compound & symmetry & expt. & method & shear modulus [GPa] & Young's modulus [GPa] & Poisson ratio & density [g/cm³] & hydrostatic bulk modulus [GPa] & universal anisotropy index \\
\hline
SnH$_{5}$C$_{2}$PO$_{3}$ & Cc & - & r2SCAN+rVV10 & 10.6 & 26.2 & 0.24 & 2.84 & 15.3 & 3.4 \\
ordered TiIn$_{0.2}$Al$_{0.8}$ & P4/mmm & - & r²SCAN & 71.0 & 177 & 0.25 & 4.61 & 118 & 0.91 \\
C40 VSi$_{2}$ & P6$_{4}$22 & shear modulus = 142 GPa, Young's modulus = 342.6 GPa (single crystal, Hill average of measured single-crystal elastic constants), Poisson's ratio = 0.158 (single crystal, Hill average of measured single-crystal elastic constants), density = 4.71 g/cm³ (C40, calculated from X-ray cell), bulk modulus = 167.2 GPa (single crystal, Hill average of measured single-crystal elastic constants) & r²SCAN & 163 & 379 & 0.16 & 4.75 & 187 & 0.06 \\
Ca6Si2O & Fm-3m & - & r²SCAN & 42.8 & 98.8 & 0.15 & 2.39 & 47.5 & 0.02 \\
Ba3WO6 & C2/m & - & r²SCAN & 24.8 & 68.8 & 0.39 & 6.78 & 99.7 & 6.8 \\
Cu2ZrTeS2 & C2/m & - & r²SCAN & 19.9 & 51.7 & 0.30 & 5.00 & 37.8 & 0.98 \\
MgAu7 & I4/mmm & - & r²SCAN & 29.0 & 81.3 & 0.40 & 16.7 & 141 & 0.44 \\
KMgBi & P4/nmm & - & r2SCAN+rVV10 & 14.8 & 36.8 & 0.24 & 4.57 & 23.7 & 0.61 \\